As measured, HfAl3 (I4/mmm) has a formation enthalpy of -148 kJ/mol (give or take 0.021, at 300 K, by direct drop calorimetry). Within BEEF-vdW, D023 hafnium trialuminide is found to have an energy of formation of -0.4 eV per atom.
orthorhombic barium zinc fluoride (Cmc21, orthorhombic) was studied in r2SCAN0, where its energy of formation equals -3.5 eV per atom.
orthorhombic ZrCuRbS3 (Cmcm, orthorhombic) was studied in revPBE+D3, where its energy of formation equals -1.3 eV per atom.
In experiments on SnO (P4/nmm), the formation enthalpy is -280.7 kJ/mol, or -1.455 eV/atom (298 K). α-stannous oxide (P4/nmm, tetragonal) was studied in HSE06+D3, where its energy of formation equals -1.3 eV per atom.
Within GGA-PBEsol, full-Heusler VRu2Ge is found to have an energy of formation of -0.4 eV per atom.
orthorhombic AgCs2F4 (Cmce, orthorhombic) was studied in RPBE, where its energy of formation equals -2.0 eV per atom.
Within SCAN, crednerite MnCuO2 is found to have an energy of formation of -1.5 eV per atom.
hexagonal Ni3Ce7 (P63mc, hexagonal) was studied in AM05, where its energy of formation equals -0.1 eV per atom.
Within PET-MAD (a learned potential that was trained on r2SCAN), at its own relaxed structure and not DFT's, hexagonal Y5Si3 (P63/mcm, hexagonal) is found to have an energy of formation of -0.8 eV per atom.
Within r2SCAN0, BiNbO4 (Pnna) is found to have an energy of formation of -2.3 eV per atom.
In the lab, Mg2Sn (Fm-3m) shows a formation enthalpy of -76.57 kJ/mol. Within r2SCAN+D4, antifluorite Mg2Sn (Fm-3m) is found to have an energy of formation of -0.3 eV per atom.
Within r2SCANh, tetragonal Mn2BaSb2 (I4/mmm, tetragonal) is found to have an energy of formation of -0.8 eV per atom.
Experimentally, LaSe (Fm-3m) has a formation enthalpy of -398.5 kJ/mol (298.15 K, derived from measured atomisation enthalpy, Knudsen effusion mass spectrometry). Within revPBE, rock-salt LaSe (Fm-3m) is found to have an energy of formation of -1.9 eV per atom.
tetragonal Au2Tm (I4/mmm, tetragonal) was studied in GGA-PBEsol, where its energy of formation equals -0.9 eV per atom.
In experiments on PdZr (Cm), the formation enthalpy is -122.6 kJ/mol (high-temperature mixing calorimetry at 1400 K). Within GGA-PBE, B33 PdZr is found to have an energy of formation of -0.7 eV per atom.
In experiments on CsPbI3 (Pnma), the formation enthalpy is -538.9 kJ/mol (solution calorimetry in DMSO). Within HSE, delta-cesium lead triiodide (Pnma, orthorhombic) is found to have an energy of formation of -1.2 eV per atom.